DFT results

Formula & Space group & Case & Theory & Remark & Highest phonon wavenumber at q = 0 (without LO–TO splitting) [cm^-1] & observed \\
\hline
HfSiSe$_{4}$ & I4$_{1}$/amd & - & GGA-PBEsol & without LO-TO splitting & 465 & - \\
HfZr3Al2C2 & P3m1 & - & r²SCAN & without LO-TO splitting & 577 & - \\
LiIn2Ge & Fm-3m & - & GGA-PBEsol & without LO-TO splitting & 215 & - \\
hexagonal close-packed Re & - & pressurized to 8 GPa & GGA-PBE & without LO-TO splitting & 116 & - \\
ordered Ta$_{0.5}$Nb$_{0.5}$C & P4/mmm & - & GGA-PBE & without LO-TO splitting & 596 & - \\
Pd2ZrSi2 & I4/mmm & - & PET-OMAD-S (machine-learned potential) & without LO-TO splitting & 548 & - \\
sulvanite-type VCu$_{3}$Se$_{4}$ & - & - & GGA-PBEsol & without LO-TO splitting & 346 & VCu3Se4 (P-43m): highest zone-centre phonon 345.8 cm⁻¹ (nanostructure, Raman at 633 nm) \\
SnSi$_{5}$ & I$\bar{4}$m2 & - & DFT-LDA & without LO-TO splitting & 479 & - \\